Computed values

[PET-OMAD-S (machine-learned potential)] ZrIr2Sn [Cmcm]: isotropic shear modulus μ (Hill approximation) = 58.36 GPa, Young's modulus (Voigt–Reuss–Hill average) = 157.6 GPa, largest normal-mode wavenumber at the simulation cell's Brillouin-zone center = 219.5 cm⁻¹, Poisson's ratio (Hill) = 0.350, longitudinal acoustic velocity (polycrystalline average) = 4.247 km/s, transverse elastic wave velocity in the polycrystal = 2.039 km/s
[vdW-DF3-opt2] NiZn₃ [#139]: calculated band gap = 0.00 eV
[DFT-PBEsol] AgIn₃SbAsSe₂ [#25], 1/1 superlattice: mean atomic volume = 29.4 A^3/atom
[PET-MAD-S 1.6 (machine-learned potential)] TiRh₄Zn₂Al [#123]: mean atomic volume = 13.6 A^3/atom
[DFT-r2SCAN] ZrMnGeC [#187] (remark: doubtful): mean atomic volume = 14.3 A^3/atom
[PET-OMat-S (machine-learned potential)] RbKBa₂P₂ [#115], 1/1 superlattice: ΔEf = -0.64 eV per atom
[optB86b-vdW] Ti2CrWMn2 [P4mm], 1 + 1 superlattice: electronic DOS in a window of about ±0.4 eV centered on the Fermi energy = 0.620 states/eV per atom
[DFT-PBEsol] Nb₂NiRu [#47], 3/3 superlattice: calculated band gap = 0.00 eV
[DFT (LDA)] SnAt2, sheet, two layers, turned 180°, At over Sn: calculated band gap = 1.30 eV
[DFT-r2SCAN] Ti₄Ni₃Pt₃ [#12], 2/2 superlattice: electronic DOS in a window of about ±0.4 eV centered on the Fermi energy = 0.659 states/eV per atom
[PET-OMAD-S (machine-learned potential)] BaPb₂ [#164]: compression modulus = 29 GPa
[DFT-r2SCAN] LiHg₂InSe₂S₂ [#5], 1/1 superlattice: electron effective mass = 0.14 m_0
[DFT-r2SCAN] InBiV₂O₈ [#82], 1/1 superlattice: ΔEf = -2.19 eV per atom
[RPA@r²SCAN] L12 Pt3Sn [Pm-3m]: ΔEf = -0.45 eV per atom; vs measured: formation enthalpy = -200.8 kJ/mol (298 K, direct calorimetry)
[SevenNet-l3i5 (machine-learned potential)] Fe₂Pt₂NiAuCu₂ [#115], 1/1 superlattice: compression modulus = 163 GPa
[DFT-PBEsol] Ir3Rh3Sn2 [R-3m], 2 + 2 superlattice: calculated band gap = 0.00 eV
[DFT-HSE06] Zr₂NbVC₂N₂ [#10], 2/2 superlattice: calculated band gap = 0.00 eV
[DFT (LDA)] ZrNbCN [#51] (remark: doubtful: it includes the strain energy of another functional's geometry): ΔEf = -1.28 eV per atom
[DFT-PBEsol] Zr₂Pd₄ZnGa [#187], 2/2 superlattice: mean atomic volume = 16.7 A^3/atom
[DFT-HSE06] U₂CuAuSn₂ [#187], 1/1 superlattice: calculated band gap = 0.00 eV
[HSE06+D3(BJ)] HfVSe₂S₂ [#164], 2/2 superlattice: highest spin magnetic moment among all atomic sites = 1.190 Bohr magnetons
[DFT-r2SCAN] ZrTiAl₆ [#129], 2/2 superlattice: electronic DOS in a window of about ±0.4 eV centered on the Fermi energy = 0.298 states/eV per atom
[DFT-PBEsol] BaHOBr [#186] (remark: doubtful: two programs disagree under PBEsol): hole effective mass (harmonic mean over directions) = 2.947 m_0
[MACE-MPA-0 (machine-learned potential)] YTaN2 [P63/mmc]: isotropic shear modulus μ (Hill approximation) = 153.5 GPa, Young's modulus (Voigt–Reuss–Hill average) = 386.6 GPa, c11 = 496.2 GPa, c12 = 187.6 GPa, c13 = 147.5 GPa, c33 = 457.7 GPa